DFT results

[HSE06+D3] As23Se2S24Br23 (space group P1): calculated band gap = 1.79 eV
[HSE] BaBi2O6 (barium bismuth oxide) (space group P-31m): calculated band gap = 2.95 eV; vs measured: optical gap 2.6 eV (diffuse reflectance)
[HSE] SiTeS (space group Cc): calculated band gap = 2.44 eV
[HSE] RbHfAsSe (space group P2_1/m): calculated band gap = 0.89 eV
[DD-RSH-CAM with spin-orbit coupling] Cd8Be3O11 (cadmium beryllium oxide) (space group Cc): calculated band gap = 2.90 eV
[HSE] CuBS2 (space group Pna21): calculated band gap = 3.31 eV; vs measured: CuBS2 (I-42d): band gap 3.61 eV (powder, UV-Vis diffuse reflectance)
[HSE] CdGaON (space group Pca2_1): calculated band gap = 1.65 eV
[r²SCAN] Nb3Pt2B7 (niobium platinum boride) (space group P-3m1): calculated band gap = 0.00 eV
[GGA-PBEsol] CsLaIr4Ge4 (cesium lanthanum iridium germanide) (space group P4/nmm): calculated band gap = 0.00 eV
[optB86b-vdW] KNbTe2 (potassium niobium telluride) (space group P6_3/mmc): calculated band gap = 0.67 eV
[HSE] K2HfO2(O2) (space group C2/c): calculated band gap = 5.42 eV
[HSE] BaBiO3 (space group P-1): calculated band gap = 1.10 eV
[HSE] AgAsO2F2 (space group Cmmm): calculated band gap = 1.70 eV
[r²SCAN] Ra5BiSc2O7 (radium bismuth scandium oxide) (space group P4/mmm): calculated band gap = 0.00 eV
[DD-RSH-CAM] Li2MgC3 (lithium magnesium carbide) (space group P-4n2): calculated band gap = 2.61 eV
[HSE] BiTeOF7 (space group P2_1): calculated band gap = 4.61 eV
[r2SCANh] AgSc31Se32S16 (space group P-1): calculated band gap = 0.89 eV
[r²SCAN] Ta2Co2AlSb (space group I-42d): calculated band gap = 1.12 eV
[HSE] Na8Ba3SrMg4(PO4)8 (space group P-3): calculated band gap = 7.09 eV
[r²SCAN] Zr8C7Sb2 (space group P-3m1): calculated band gap = 0.00 eV
[HSE06+D3] HgCd4S5 (space group R3m): calculated band gap = 1.58 eV
[DFT-LDA] Sr3CuZn2Si3 (strontium copper zinc silicide) (space group Cmcm): calculated band gap = 0.00 eV
[HSE] Lu4Sc4GaAl7O24 (space group P-1): calculated band gap = 6.81 eV
[r2SCAN+rVV10] Cs2Sr3Ti4O11F2 (space group I4/mmm): calculated band gap = 1.86 eV
[G0W0 with spin-orbit coupling] silver(I) nitrate phase II: calculated band gap = 4.52 eV
[r2SCAN+rVV10] CsGe2Ta8Te8 (space group C222), no spin: calculated band gap = 0.00 eV
[r²SCAN] Na2W3S4 (sodium tungsten sulfide) (space group R-3): calculated band gap = 1.77 eV
[DD-RSH-CAM with spin-orbit coupling] LiCuAl2S4 (lithium copper aluminum sulfide) (space group P2_1): calculated band gap = 4.92 eV
[r²SCAN] Ti11H4 (space group R-3m), no spin: calculated band gap = 0.00 eV
[r2SCAN+rVV10] CsLa2Y2Te5 (cesium lanthanum yttrium telluride) (space group R-3m): calculated band gap = 0.00 eV
[HSE] TlPt3O4 (thallium platinum oxide) (space group Fm-3m): calculated band gap = 2.39 eV
[DD-RSH-CAM with spin-orbit coupling] Pb3Zr2TiO12 (lead zirconium titanium oxide) (space group Pc): calculated band gap = 2.16 eV